BiCu₆O₈ in Fm3̄m | HSE12s | electronic density of states near the Fermi level (within about 0.4 eV) 0.473 states/eV per atom
Ag₃Cu₅ in P4mm, Ni(Ag) (site 2 of 3), 1 out of 12 | PET-OMat-S (machine-learned potential) | energy of substitution 0.1 eV
Hf2TiSnS8 in C2/m | HSE06+D3(BJ) | calculated Eg (direct) 1.408 eV
Ni₄Sn₆Y in I4̄2m, (001) face, 13.9 Å thick | DFT-LDA | electronic density of states near the Fermi level (within about 0.2 eV) 0.552 states/eV per atom
In₂ScY₂ in P4/mbm, (100) face, 3.9 Å thick | r2SCAN+D3(BJ) | electronic density of states near the Fermi level (within about 0.2 eV) 1.814 states/eV per atom
Br₂S₂Zr in P1̄, 2D sheet, layer count 1 | rVV10 | enthalpy of formation -1.4 eV atom⁻¹
ScPd2Sn in P63/mmc | HSE06 hybrid DFT | calculated VBM–CBM gap 0.0 eV [experimental value: ScPd2Sn (Fm-3m): band gap = 0 eV (a metal, no gap)]
Nb₅PtRu₆ in C2/m, Zr(Nb) (site 3 of 3), 1 out of 10 | vdW-DF2 | electronic density of states near the Fermi level (within about 0.4 eV) 0.823 states/eV per atom
Al₂C₄Ta₅Ti in P3m1, Nb(Ti), 1 out of 4 | r2SCAN+SOC | electronic density of states near the Fermi level (within about 0.4 eV) 0.261 states/eV per atom
Y3Au2Zn in P4/mmm | r2SCAN+SOC | enthalpy of formation -0.8 eV atom⁻¹
Mg₃S₂Se in Immm, (100) face, 7.4 Å thick | r2SCAN+SOC | electron affinity (EA) 3.2 eV
Al₃Ca₂Rh in R3̄m, neutral Rh(Al), 24-atom cell, chemical potentials of the pure elements | DFT (PBEsol) | energy of formation -0.5 eV
ZnMn3O7 in R-3 | GAM (remark: not the ground state) | max. atomic spin moment ms 3.070 Bohr magnetons
Ag₃Ba₄Ga in Pmm2, neutral V(Ag) (site 1 of 3), 32-atom cell, chemical potentials of the pure elements | vdW-DF-C09 (remark: doubtful: it includes the strain energy of another functional's geometry) | energy of formation 1.1 eV
HfS₄Se₂Zr₂ in P3m1, vanadium incorporated on the Hf sublattice, 1 out of 4 | MS0 (remark: doubtful: it includes the strain energy of another functional's geometry) | energy of substitution 2.4 eV
PbSSnTe in P2₁/m | PET-OMAD-S (machine-learned potential) | bulk modulus B 46 GPa
CrF₅ in Pbcm, Mn(Cr), 1 out of 4 | rVV10 | net spin magnetisation per cell 5 Bohr magnetons | max. atomic spin moment ms 1.846 Bohr magnetons
Mg3BN3 in P63/mmc, Lu substituting for Mg (4-fold site), 1 in 24 | PBE0 | calculated width of the largest electronic gap close to EF 1.907 eV | calculated energy separation between the highest filled and lowest empty states 0.000 eV
GeSi₃TiZr in C222₁, neutral V(Zr), 36-atom cell, chemical potentials of the pure elements | vdW-DF3-opt2 (remark: doubtful: it includes the strain energy of another functional's geometry) | energy of formation 3.8 eV
Al₂Pt₅Y in I4/mmm | DFT (PBEsol) | V/N 16 Å3/atom
EuPt₂Si₂ in C2/m | DFT (PBEsol) | lattice parameter along the a axis 5.597 Å | lattice parameter b 9.961 Å | c-axis length 4.183 Å
TiNiSi in F-43m | DFT (PBEsol) (remark: doubtful) | static εr 28
HfPtSi₂ in Pmn2₁, (010) face, 17.1 Å thick | MACE-MPA-0 (machine-learned potential) | surface formation energy 1.7 J/m²
In₃Pt₂ in P3̄m1, Pb(In) (6-fold site), 1 out of 18 | r2SCAN meta-GGA | energy of substitution 1.3 eV